Calculated properties

According to HSE06 hybrid DFT, LiCdO (space group R-3m) has an average volume per atom of 15.1 Å^3/atom. At the r2SCAN meta-GGA level, B1 Ir1 Th1 (space group P2₁3) shows an average volume per atom of 17.7 Å^3/atom. According to DFT (PBEsol), In1 Li2 Pb1 (space group Fm3̄m) has an average volume per atom of 20.1 Å^3/atom. At the r2SCAN meta-GGA level, In1 Na1 Pd2 (space group Cmmm) (no spin) shows an average volume per atom of 17.1 Å^3/atom. At the r2SCAN meta-GGA level, Na1 P1 Pb1 (space group P6₃mc) shows an average volume per atom of 27.2 Å^3/atom. At the r2SCAN meta-GGA level, Cu1 In1 O4 Zn2 (space group P3̄m1) shows an average volume per atom of 12.7 Å^3/atom. At the r2SCAN meta-GGA level, Al1 Au1 Hf1 (space group F4̄3m) shows an average volume per atom of 20.2 Å^3/atom. According to r2SCAN meta-GGA, B1 Na5 Pt3 (space group P6̄2m) has an average volume per atom of 16.9 Å^3/atom. In experiments on ScSb (Fm-3m), the volume is 25.14 Å³/atom (diffraction). At the r²SCAN+rVV10 level, rock-salt ScSb shows an average volume per atom of 25.1 Å^3/atom. As measured, Br3 Pr1 (P63/m) has a volume of 29.59 Å³/atom (diffraction). According to r²SCAN+rVV10, Br3 Pr1 (space group P6₃/m) has an average volume per atom of 30.3 Å^3/atom. According to vdW-DF3-opt2, Ca4 Cl3 F4 I1 (space group P4mm) has an average volume per atom of 19.5 Å^3/atom. According to DFT (PBEsol), Al7 Li1 (space group P4/mmm) has an average volume per atom of 16.2 Å^3/atom. According to r2SCAN meta-GGA, Li5 Np1 O6 (space group P3₁12) has an average volume per atom of 9.5 Å^3/atom. At the r2SCAN meta-GGA level, Ir3 Sc2 Ti1 Zr4 (space group P4/mbm) shows an average volume per atom of 20.4 Å^3/atom. At the r2SCAN meta-GGA level, H6 Ir1 K1 Pb1 (space group P4/nmm) shows an average volume per atom of 13.1 Å^3/atom. According to r2SCAN meta-GGA, MgFeB4 (space group Cmmm) has an average volume per atom of 8.5 Å^3/atom. According to r2SCAN meta-GGA, Ir2 O6 Pt1 Sr1 (space group Cmmm) has an average volume per atom of 12.2 Å^3/atom. According to r2SCAN meta-GGA, YP5 (space group P21/m) has an average volume per atom of 20.5 Å^3/atom. According to r2SCAN meta-GGA, H2 Nb1 Rh1 Ti1 (space group P4/nmm) has an average volume per atom of 10.5 Å^3/atom. According to r2SCAN meta-GGA, Nb5 Pt3 (space group C2) has an average volume per atom of 16.9 Å^3/atom. At the r2SCAN meta-GGA level, NbH (space group I-4m2) shows an average volume per atom of 10.4 Å^3/atom. As measured, Ba1 C1 O3 (Pnma) has a volume of 15.19 Å³/atom (diffraction). According to r2SCAN meta-GGA, Ba1 C1 O3 (space group P6₃22) has an average volume per atom of 17.0 Å^3/atom. According to r²SCAN+rVV10, F4 O1 Tl1 V1 (space group P2₁/c) has an average volume per atom of 14.7 Å^3/atom. Measurements on B2 Co3 Sc1 (P6/mmm) find a volume of 10.23 Å³/atom (diffraction). At the r2SCAN meta-GGA level, B2 Co3 Sc1 (space group P6/mmm) shows an average volume per atom of 10.1 Å^3/atom. As measured, C4 Cd1 Hg1 N4 Se4 (I-4) has a volume of 21.87 Å³/atom (291 K, diffraction). According to r2SCAN meta-GGA, C4 Cd1 Hg1 N4 Se4 (space group I4̄) has an average volume per atom of 22.9 Å^3/atom. At the DFT (PBEsol) level, Ga1 Hg1 Mg2 (space group Fm3̄m) shows an average volume per atom of 19.5 Å^3/atom. At the r2SCAN meta-GGA level, Cr2 Ni1 S4 (space group C2/m) shows an average volume per atom of 16.1 Å^3/atom. According to r2SCAN meta-GGA, LiBeGe (space group P4/nmm) has an average volume per atom of 14.2 Å^3/atom. At the LAK level, Li1 P1 Sn1 (space group P6₃mc) shows an average volume per atom of 24.6 Å^3/atom. At the r2SCAN meta-GGA level, F4 La3 O4 Y1 (space group P4̄3m) shows an average volume per atom of 15.1 Å^3/atom. At the r2SCAN meta-GGA level, Cd3 Pd2 Pt1 Ra3 (space group P6̄2m) shows an average volume per atom of 28.6 Å^3/atom. According to r2SCAN meta-GGA, Li3 Se4 Ti1 Tl1 (space group R3m) has an average volume per atom of 27.1 Å^3/atom.